First-principles data

| Compound | Space group | Case | Method | Mean atomic volume [Å³ per atom] | expt. |
|---|---|---|---|---|---|
| SrBiNO2 | I4/mcm | - | MACE-MPA-0 (machine-learned potential) | 15.5 | - |
| PbSi5Ge6 | P3m1 | +1.5% uniaxial strain along [0001] | PET-OMAD-S (machine-learned potential) | 22.9 | - |
| TaLiO₃ | R3̄c | +3% biaxial strain in the (0001) plane | PET-OMat-S+D3(BJ) (machine-learned potential) | 11.1 | unstrained TaLiO3 (R3c): volume 10.57 Å³/atom (293 K, diffraction) |
| Pd2Ni2GeSi3 | Pm | -2.4% biaxial strain in the (010) plane | PBE | 13.9 | - |
| AgSbS2 | R3m | - | vdW-DF | 29.0 | AgSbS2 (C2/c): volume 23.17 Å³/atom (diffraction) |
| LiNbO3-type ZnGeO₃ | - | +1% biaxial strain in the (10-10) plane | PET-OMat-S+D3(BJ) (machine-learned potential) | 9.9 | - |
| SiGe | C2/c | at 1.5 GPa | r2SCAN | 21.0 | - |
| AlIn₄ScN₆ | Cm | - | PET-MAD-S 1.6 (machine-learned potential) | 14.4 | - |
| CdPbSe₂ | R3̄m | -1.5% biaxial strain in the (0001) plane | PBEsol | 24.9 | - |
| 4H-Au | P6₃/mmc | -0.75% uniaxial strain along [0001] | EAM (force field) | 16.9 | unstrained Au (Fm-3m): volume 16.96 Å³/atom (diffraction) |
| HfTiMoN3 | P3m1 | -4.5% biaxial strain in the (11-20) plane | PET-OMat-S (machine-learned potential) | 10.1 | - |
| MgCaPI | R3m | - | PBE | 27.3 | - |
| Al₂In₃P₂As₃ | R3m | - | r2SCAN | 25.1 | - |
| GeSi3 | R3m | -1.5% biaxial strain in the (0001) plane | GFN1-xTB (tight binding) | 22.1 | - |
| TaSiC₂ | P6₃mc | - | PBE | 12.5 | - |
| willemite-II Si₃N₄ | I4̄3d | - | MACE-MPA-0+D3(BJ) (machine-learned potential) | 9.6 | Si3N4 (P63/m): volume 10.39 Å³/atom (150 K, diffraction) |